## WMoO4 [Cmmm]
PET-OMAD-S (machine-learned potential) results
volume: 10.9 Å³ per atom

## tetragonal barium titanate, +2% (001) biaxial strain
PBE results
volume: 13.6 Å³ per atom
measured: unstrained BaTiO3 (P4mm): volume 12.81 Å³/atom (298 K, diffraction)

## NiSi [Pmmn], at 8 GPa
PET-OMAD-S (machine-learned potential) results
volume: 10.9 Å³ per atom
measured: NiSi (Pnma) at ambient pressure: volume 12.09 Å³/atom (diffraction)

## CsCl-type MgPd [Pm-3m]
PBE results
volume: 16.1 Å³ per atom
measured: volume 15.19 Å³/atom (diffraction)

## BST50 (BaSrTi2O6) [P4/mmm]
PET-OMat-S (machine-learned potential) results
volume: 12.7 Å³ per atom

## Ta3NbCN3 [Cm]
PBEsol results
volume: 13.0 Å³ per atom

## indium monotelluride (InTe) [Fm-3m], 1 GPa
PBEsol results
volume: 28.7 Å³ per atom
measured: InTe (Fm-3m) at ambient pressure: volume 29.22 Å³/atom (diffraction)

## ZrTi4N5 [C2/m], uniaxially strained by -2% along [010]
GFN1-xTB (tight binding) results
volume: 9.2 Å³ per atom